Computed values

With r2SCAN, we obtain for Mg9In2N8 (C2) a modulus of rigidity (G) of 67 GPa and a Young's modulus E of 167 GPa. With HSE06, we obtain for AlPdCuSrS4 (I-4) a calculated minimum direct energy gap of 1.08 eV, a calculated band gap including spin-orbit coupling of 0.27 eV, a theoretical density of 4.30 g cm⁻³ and a formation energy ΔE_cp relative to the most competing phases of 93 meV/atom. Calculations on La4TlKO4Te3 (I4mm) with PBEsol yield a net magnetization of 0.00 μB/atom. Calculations on TiTaO3(PO4) (Pc) with r2SCAN yield a net magnetization of 0.00 μB/atom. With r2SCAN, we obtain for Nb2Zr2NaGe2O (P4/nmm) an enthalpy of formation of -1.12 eV atom⁻¹. Calculations on zinc-blende ZnO (ion: O, by: vacancy, directions: 3) with a learned potential (on structures that it relaxed and DFT didn't) yield a MLIP migration energy for three-dimensional vacancy-mediated O diffusion of 1.43 eV. Calculations on MgNa2SiS4 (I-42m) with r2SCAN+rVV10 yield a net magnetization of 0.00 μB/atom. Calculations on SrBa2Cs2O4(0001) surface (P3m1) with r2SCAN+rVV10 yield a semilocal electron affinity χ = E_vac − E_C of -0.24 eV and a VBM depth below vacuum (semi-local functional) of 1.55 eV. Calculations on NbHf4C4N (Cm) with r2SCAN yield an atomic volume of 12.1 Å3/atom. Calculations on Pt2Mg (P-3m1) with r2SCAN+rVV10 yield a theoretical density of 15.08 g cm⁻³, a cohesive energy of the solid of 5.19 eV atom⁻¹ and a density of states at the Fermi energy of 0.397 per eV per atom. Calculations on Pr3SbSe3 (I4132) with HSE06 (remark: 4f levels left out) yield a calculated band-gap energy of 0.80 eV. With r2SCAN, we obtain for UTh2Y2O10(0001) surface (R-3m) a surface energy σ of 0.88 J m-2. With the study of a defect (r2SCAN+rVV10, along one configuration coordinate), we obtain for a Ni-on-Cu substitution in AlMg3CuTe5 (P1) an acceptor-related photoluminescence bandwidth (room temperature) of 0.24 eV and a defect Huang-Rhys factor S of 6.6. With HSE06, we obtain for GaIn5Zn6As6Te6 (Pmm2) a calculated band-gap energy of 1.24 eV. With r2SCAN, we obtain for Ta6UPtLa8O32(001) surface (P1) a surface energy σ of 1.05 J m-2. With r2SCAN+rVV10, we obtain for wurtzite InP (P6_3mc) a bulk modulus B_0 of 70 GPa. Experimentally, InP (F-43m) has a bulk modulus of 72.5 GPa. With HSE06, we obtain for TaHfGaN4 (Imma) a calculated minimum direct energy gap of 0.61 eV. With HSEsol, we obtain for Ba2BiTaO6 (R-3) a calculated minimum direct energy gap of 3.50 eV, a calculated band gap including spin-orbit coupling of 2.90 eV, a theoretical density of 8.25 g cm⁻³ and a formation energy ΔE_cp relative to the most competing phases of 14 meV/atom. In experiments on Ba2BiTaO6 (R-3), the band gap is 3.2 eV (film, 40 nm, optical absorption). Calculations on HfAuMgAgO4 (Pmma) with HSE06 yield a calculated minimum direct energy gap of 3.07 eV and a calculated band gap including spin-orbit coupling of 2.49 eV. With r2SCAN, we obtain for the (0001) surface of Sc2TaSn2N2 (P-6m2) (remark: on (0001), next to Sn) an energy barrier for dissociating gaseous H2 on the surface (r²SCAN) of 0.97 eV, a r²SCAN transition state energy for dissociative chemisorption of H2 of 0.97 eV and a r2SCAN energy of H2 fragments coadsorbed on neighboring sites of 0.38 eV. Calculations on gamma-CuTi(001) surface (P4/nmm) (slab: large) with r2SCAN yield a fluorine adsorption energy calculated with the r²SCAN functional of -1.38 eV. With r2SCAN, we obtain for TlNaKRbF6 (P-1) an enthalpy of formation of -2.62 eV atom⁻¹. With r2SCAN+rVV10, we obtain for PaOF3 (R-3c) an atomic volume of 12.4 Å3/atom. With r2SCAN, we obtain for VCuSr2O6 (Fm-3m) a calculated band-gap energy of 0.71 eV.